* Sc5In2N7 in Immm, -2.4% uniaxial strain along [100], other dimensions held: PET-OMAD-S (machine-learned potential) ΔE vs. the undeformed cell 8.574 meV atom⁻¹, σ (uniaxial, tension positive) -10.22 GPa
* CoRu<sub>2</sub>Mo in P-6m2: MACE-MPA-0 (machine-learned potential) stiffness matrix element C44 93.14 GPa, ν<sub>H</sub> 0.335, longitudinal sound velocity v<sub>l</sub> (polycrystalline) 6.261 km s⁻¹, shear sound speed (polycrystalline) 3.119 km s⁻¹, Debye temperature from elastic constants 436.8 K
* Mn3Co20C6 in Fm-3m: DFT-PBE magnetization M 0.9 Bohr magnetons per atom
* PtFe<sub>7</sub> in Cmmm: optB88-vdW theoretical electronic band gap 0.0 eV
* GeSnPCl in R3m: DFT-PBEsol ρ 4.732 g cm⁻³, mean nearest-neighbor separation 2.729 angstrom, lattice constant a 3.916 angstrom, unit-cell parameter c 20.43 angstrom, avg. NN distance at the Ge site (6 neighbors) 2.799 angstrom
* Ge3Si5 in Cmm2, -1.6% uniaxial strain along [010]: GFN1-xTB (tight binding) ΔE vs. the undeformed cell 2.074 meV atom⁻¹, σ (uniaxial, tension positive) -1.819 GPa
* TiSiC<sub>2</sub> in P3m1: LAK average volume per atom 12 A^3/atom
* Al<sub>4</sub>HgMgO<sub>8</sub> in F-43m: DFT-PBEsol ρ 5.340 g cm⁻³, mean nearest-neighbor separation 1.950 angstrom, lattice constant a 8.307 angstrom, avg. NN distance at the Hg site (4 neighbors) 2.114 angstrom
* GeSi5C6 in P3m1: DFT-PBE ΔE<sub>f</sub> -0.2 eV per atom
* WTaC<sub>2</sub> in C2/m: DFT (LDA) average volume per atom 10 A^3/atom
* VNa<sub>7</sub>O<sub>6</sub> in R3: DFT (r2SCAN) highest spin moment of any atom 0.000 Bohr magnetons
* sphalerite-type cadmium selenide, [110] axis strained by +1%, remaining dimensions unchanged: MACE-MPA-0 (machine-learned potential) ΔE vs. the undeformed cell 0.562 meV atom⁻¹, σ (uniaxial, tension positive) 0.585 GPa
* HfMnCu<sub>2</sub>S<sub>4</sub> in I-42m: DFT-PBEsol (remark: not the ground state) ΔE<sub>f</sub> -0.7 eV per atom
* 4H-zinc sulfide in P6<sub>3</sub>mc, initialized in the P63mc phase: MACE-MPA-0 (machine-learned potential) average volume per atom 20 A^3/atom; vs experiment: volume = 19.81 Å³/atom (4-layer polytype, diffraction)
* rhenium in P6<sub>3</sub>/mmc, [0001] axis strained uniaxially by +1%: DFT-PBEsol average volume per atom 15 A^3/atom
* In<sub>2</sub>ScYN<sub>4</sub> in P2/m, [100] axis strained uniaxially by +1%: DFT-PBEsol lattice constant a 5.646 angstrom, lattice constant b 3.318 angstrom, unit-cell parameter c 5.764 angstrom, ρ 6.889 g cm⁻³, mean nearest-neighbor separation 2.304 angstrom, shortest Y–neighbor distance in the first coordination shell 2.336 angstrom
* γ-Si3N4 in Fd-3m: rSCAN theoretical electronic band gap 4.0 eV; vs experiment: band gap = 5.05 eV (γ, spinel, direct)
* CaHf2O5 in Cmcm, -0.75% biaxial strain in the (001) plane: DFT (LDA) average volume per atom 14 A^3/atom
* Ni<sub>4</sub>PtMnFe<sub>2</sub> in Pmm2: optB88-vdW (remark: not the ground state) density of states N(E) averaged over approximately E<sub>F</sub> ± 0.2 eV 0.963 states/eV per atom, spin polarization near the Fermi level -32.56 %, highest spin moment of any atom 3.054 Bohr magnetons
* Al<sub>3</sub>Cu<sub>2</sub>Ru in Fmm2: DFT-PBE (remark: doubtful: it includes the strain energy of another functional's geometry) ΔE<sub>f</sub> -0.2 eV per atom
* Y<sub>2</sub>LiNaS<sub>4</sub> in Cm: SevenNet-l3i5 (machine-learned potential) bulk modulus K 46 GPa
* TiKSSe in Pmm2: SevenNet-0 (machine-learned potential) average volume per atom 30 A^3/atom
* manganese(II) chloride, isolated sheet, using the CoCl<sub>2</sub> cell parameters: hybrid DFT (HSE06) highest spin moment of any atom 4.527 Bohr magnetons
* ZrHfCaBaO<sub>6</sub> in I-4, -1% (100) biaxial strain: DFT-PBEsol m<sub>e</sub>* 1.21 m₀
* NiCo<sub>3</sub>Si<sub>8</sub> in Pm-3m, -1.5% (110) biaxial strain: GFN1-xTB (tight binding) ΔE vs. the undeformed cell 3.984 meV atom⁻¹, average in-plane normal stress (+ tensile, − compressive) -3.312 GPa
* Mg<sub>2</sub>SSe in P3m1: DFT (r2SCAN) average volume per atom 24 A^3/atom
* TiZrHf<sub>2</sub>N<sub>4</sub> in C2/m: SevenNet-0 (machine-learned potential) average volume per atom 11 A^3/atom
* B<sub>6</sub>AlSb<sub>7</sub> in Cm: DFT-PBE (remark: doubtful: the gap is so narrow that the bands may be inverted) m<sub>e</sub>* 0.35 m₀
* AlGaBN<sub>3</sub> in P3m1: DFT-PBE lattice constant a 2.993 angstrom, unit-cell parameter c 14.67 angstrom, ρ 4.365 g cm⁻³, mean nearest-neighbor separation 1.742 angstrom, shortest N–neighbor distance in the first coordination shell 1.515 angstrom, maximum first-shell N–neighbour separation r<sub>max</sub> 1.961 angstrom
* ZnCd<sub>3</sub>S<sub>3</sub>Se in R3m, +2.4% (10-10) biaxial strain: DFT-PBEsol theoretical E<sub>g</sub> (direct) 0.820 eV
* Mg3CdGe4O8 in Pm: DFT-PBE lattice constant a 8.193 angstrom, lattice constant b 3.225 angstrom, unit-cell parameter c 9.321 angstrom, ρ 4.144 g cm⁻³, mean nearest-neighbor separation 1.933 angstrom, β (conventional cell) 100.8 deg
* beta-tellurium trioxide, -4.5% (0001) biaxial strain: WC theoretical E<sub>g</sub> (direct) 1.334 eV